formula	space group	system	theory	result	observed
Ru3Ni2Al5	P2/m	-	PET-OMat-S (machine-learned potential)	B_0 178 GPa	-
tetragonal MgSc2Zr	#123	-	r²SCAN+rVV10	electronic DOS in a window of about ±0.2 eV centered on the Fermi energy 0.974 states/eV per atom; ⟨v_F⟩ 2.467 10⁵ m/s	-
cubic Ba2ZrTaO6	#225	-	r²SCAN	a 8.297 Å; mass density 7.475 g/cm³; average nearest-neighbor distance ⟨d_NN⟩ 2.216 Å	-
hexagonal Y3PdIn5	#189	+1.5% uniaxial strain along [1-100], other dimensions held	HISS	electronic DOS in a window of about ±0.2 eV centered on the Fermi energy 0.240 states/eV per atom; strain energy E_s 2.245 meV/atom; uniaxial tensile stress (negative in compression) 1.972 GPa	-
tetragonal LaPdAl5	#123	-	vdW-DF3-opt1	lowest zone-centre optic mode frequency (negative when imaginary) 114.7 cm^-1	-
tetragonal Al4SnGeTe2	#82	+1.2% uniaxial strain along [110]	r²SCAN	electron effective mass m* 0.23 m₀	-
triclinic CdAuF5	#2	-	r²SCAN	volume 16 Å³ per atom	-
B2 NiHf	Pm-3m	-	mBEEF	electronic DOS in a window of about ±0.2 eV centered on the Fermi energy 0.810 states/eV per atom; ⟨v_F⟩ 5.142 10⁵ m/s	-
rhombohedral SiCl3	#148	-	rev-vdW-DF2	median optical transition energy 9.070 eV	-
trigonal FeCu3C6N6	#162	on the lattice of FeAg3C6N6	mBEEF	electronic DOS in a window of about ±0.4 eV centered on the Fermi energy 0.354 states/eV per atom; electron spin polarization in an energy window around E_F -78.92 %; largest local magnetic moment (spin contribution) 0.367 Bohr magnetons	-
La2Pd2Ag	Cmmm	-	MACE-MPA-0 (machine-learned potential)	volume 25 Å³ per atom	-
tetragonal ZrPd	#129	-	RPA@r²SCAN	E_form -0.6 eV atom⁻¹	ZrPd (Cm): formation enthalpy = -122.6 kJ/mol (high-temperature mixing calorimetry at 1400 K)